First-principles data

We ran PBE on NdRh2Si2 in I4/mmm (remark: 4f levels left out) and found that its computed bandgap is 0.00 eV. When calcium manganite (CaMnO$_{3}$) in Pm-3m, cubic is calculated with r²SCAN+rVV10, the heat of formation is -2.65 eV/atom. Measurements on CaMnO3 (Pnma) find a formation enthalpy of -1238 kJ/mol (powder). We ran r²SCAN+rVV10 on InBi$_{2}$TlTe$_{4}$ in R-3m, rhombohedral and found that its net magnetic moment μ is 0.00 Bohr magnetons per atom. When BaFe3O6 in C2/m is calculated with r2SCAN, the cell volume per atom is 14.4 Å³/atom. We ran r²SCAN+rVV10 on Y$_{7}$Te$_{8}$I$_{5}$ in Imm2, orthorhombic and found that its cell volume per atom is 37.4 Å³/atom. When USbSe in P4/nmm, tetragonal is calculated with r²SCAN+rVV10 (remark: the magnetic order is undecided), the maximum local moment m$_{max}$ is 2.57 μB, the saturation magnetisation μ_0M_s is 0.42 T, the unsigned degree of spin polarisation at E$_{F}$ is 75 % and the min(E$_{non}$-FM) − E$_{FM}$ is 2 meV per magnetic atom. Experimentally, it has an ordered moment of 1.5 μB (ZrSiS type, for U) and a saturation moment per atom of 0.56 μB (5 K, spontaneous moment from easy-axis magnetisation). When OsZr$_{6}$As$_{2}$ in P-62m, hexagonal is calculated with r2SCAN, the net magnetic moment μ is 0.00 Bohr magnetons per atom. We ran r²SCAN linear response on AlMnLiSb$_{2}$ in P-4m2, tetragonal and found that its magnon band width W$_{mag}$ (linear-response method) is 75 meV, its Weiss constant θ from linear-response J$_{ij}$ is -435 K and its spin-wave velocity (linear response) is 31.5 km/s.